DFT results

1. PtMnBr₆ (R-3, No. 148): PBEsol (remark: doubtful: two programs disagree under PBEsol) largest on-site spin moment 4.111 Bohr magnetons
2. VCsS₂ (C2/c, No. 15), cell parameters taken from CsVSe₂: HSE06 largest on-site spin moment 1.918 Bohr magnetons
3. nickel gallate (P-3m1, No. 164): LDA+U largest on-site spin moment 1.762 Bohr magnetons
4. ilmenite nickel titanate (R-3, No. 148): r²SCAN+rVV10 (remark: not the ground state) largest on-site spin moment 1.653 Bohr magnetons; vs experiment: ordered moment = 2.25 μB (ilmenite, for Ni)
5. SnMnF₆ (R-3, No. 148): PBEsol (remark: not the ground state) largest on-site spin moment 4.318 Bohr magnetons
6. Er3InO (Pm-3m), on the lattice of Sc3InO: WC largest on-site spin moment 2.452 Bohr magnetons
7. RuFePd₂Sr₂Ge₄ (C222, No. 21): vdW-DF2 (remark: doubtful) largest on-site spin moment 2.057 Bohr magnetons, alloy formation enthalpy from the I-4m2 parent compounds SrPdRuGe₂ and SrPdFeGe₂ 5.037 meV atom⁻¹
8. VZrI₆ (P-31m, No. 162), at a pressure of 2 GPa: r²SCAN+D3(BJ) (remark: not the ground state) largest on-site spin moment 2.608 Bohr magnetons
9. SrCoS2O8 (C2/m), on the lattice of BaCoS2O8: MGGAC largest on-site spin moment 2.801 Bohr magnetons
10. PtMnF₆ (R-3, No. 148), under uniaxial strain of +2% in the [11-20] direction: HISS largest on-site spin moment 4.472 Bohr magnetons
11. VSi2I6 (C2/m): r²SCAN largest on-site spin moment 2.639 Bohr magnetons
12. CrGaV2O8 (C2/m): PBEsol+U largest on-site spin moment 2.969 Bohr magnetons
13. Fe₂MnS₄ (C2/m, No. 12): PBEsol (remark: doubtful: the cells may be in different spin or electronic states, so their differences needn't come from the stated change) largest on-site spin moment 1.073 Bohr magnetons
14. Mn2GeS4 (I-42m), on the lattice of Mn2GeSe4: r²SCAN (remark: doubtful: it relaxed to a cell whose proportions differ from the given one's by over 8%) largest on-site spin moment 4.420 Bohr magnetons; vs experiment: unstrained Mn2GeS4 (orthorhombic, Pnma): ordered moment = 4.7 μB (for Mn, 4.2 K)
15. TaCrBa₂O₆ (Fm-3m, No. 225): PBEsol+SOC (remark: not the ground state) largest on-site spin moment 2.682 Bohr magnetons, largest absolute orbital contribution to an atom's magnetic moment 0.049 Bohr magnetons
16. manganese dioxide (Pnnm, No. 58), at a pressure of 4.5 GPa: PBEsol largest on-site spin moment 2.484 Bohr magnetons; vs experiment: MnO2 (P42/mnm) at ambient pressure: ordered moment = 2.34 μB (for Mn)